DFT results

* Al6P5As [No. 156], V_{Al}× (site 5 of 6), 36-atom cell: DFT (PBE) largest on-site spin moment 0.162 Bohr magnetons
* LiMnNbO4 [No. 95]: DFT (r2SCAN) largest on-site spin moment 4.490 Bohr magnetons
* ilmenite-type MnNiO3 [R-3]: RPBE largest on-site spin moment 2.551 Bohr magnetons; vs measured: ordered moment 2.2 μB (for Mn, neutron diffraction)
* β-H2NiO2, under +0.75% of biaxial strain in the (0001) plane: PBEsol+U largest on-site spin moment 1.721 Bohr magnetons; vs measured: unstrained H2NiO2 (beta, brucite type, P-3m1): ordered moment 2 μB (powder, for Ni, neutron diffraction)
* sodium iron trifluoride [No. 63]: r2SCAN+rVV10 largest on-site spin moment 3.441 Bohr magnetons; vs measured: NaFeF3 (Pnma): ordered moment 4.242 μB (for Fe, powder neutron diffraction)
* ScInN2 [R-3m], neutral Sc vacancy, 28-atom cell: mBJ largest on-site spin moment 0.338 Bohr magnetons
* LiMn2InTe4 [I-42m]: optB88-vdW largest on-site spin moment 4.423 Bohr magnetons
* Li6VBr4Cl4 [No. 139]: DFT (LDA) largest on-site spin moment 2.544 Bohr magnetons